First-principles data

When HfMo₂N₄W (C2/m) is calculated with SevenNet-l3i5 (machine-learned potential), the bulk elastic modulus is 247 GPa. When NbSi₆VW (P2) is calculated with rev-vdW-DF2, the mean atomic volume is 13.8 A^3/atom. As measured, unstrained O2Ti (P42/mnm) has a volume of 10.41 Å³/atom (diffraction). We ran LDA on rutile (O₂Ti) (biaxially strained by +1.5% in the (100) plane) and found that its mean atomic volume is 10.2 A^3/atom. When BiClCuP (P3m1) is calculated with PBE+D3(BJ), the mean atomic volume is 25.2 A^3/atom. We ran PBE on NW (P6₃/mmc) (-4.5% biaxial strain in (0001), no Poisson relaxation) and found that its density of states within about 0.2 eV of the Fermi energy is 0.315 states/eV per atom, its ΔE vs. the undeformed cell is 136.1 meV atom⁻¹ and its mean biaxial stress (tension positive) is -52.44 GPa. When Al₂BaCa₃Nb₂O₁₂ (I4mm) is calculated with SevenNet-l3i5 (machine-learned potential), the mean atomic volume is 12.3 A^3/atom. When GeS2 (Ibam) (-1.2% biaxial strain in the (001) plane) is calculated with r2SCAN+D3(BJ), the orientationally averaged effective hole mass (harmonic average) is 1.722 m0, the ΔE vs. the undeformed cell is 0.595 meV atom⁻¹ and the mean biaxial stress (tension positive) is -0.320 GPa. We ran PBE on Pb₂Pt₃STe (R3m) and found that its mean atomic volume is 23.8 A^3/atom. We ran PBE on L21 Co₂FeIn (remark: doubtful) and found that its density of states within about 0.2 eV of the Fermi energy is 0.396 states/eV per atom and its spin polarization near EF is 6.18 %. When ordered InP₀.₅As₀.₅ (P3m1) is calculated with r2SCAN+D3(BJ), the calculated VBM–CBM gap is 0.53 eV. We ran GW (G₀W₀@PBE) on ordered Ge₀.₇₅Si₀.₂₅O₂ (C2/m) (-2.4% [001] uniaxial strain) and found that its calculated VBM–CBM gap is 4.83 eV. When HgS (F-43m) is measured, the volume is 25.05 Å³/atom (diffraction). When beta-HgS is calculated with r2SCAN, the mean atomic volume is 26.2 A^3/atom. We ran MS2 on PdSi₂Ti (Pmn2₁) and found that its density of states within about 0.2 eV of the Fermi energy is 0.397 states/eV per atom. We ran rev-vdW-DF2 on S₂SeSn₄Te (Pm) (biaxially strained by -0.5% in the (001) plane) and found that its mean atomic volume is 27.4 A^3/atom. When As₂Ga₄NP (I4̄) (biaxially strained by +1% in the (001) plane) is calculated with PET-OMAD-S (machine-learned potential), the mean atomic volume is 18.8 A^3/atom. Measurements on CdGa2Se4 (defect chalcopyrite, I-4) find a band gap of 2.43 eV (298 K). When CdGa₂Se₄ (Aem2) is calculated with HSE06@PBE, the calculated VBM–CBM gap is 1.79 eV.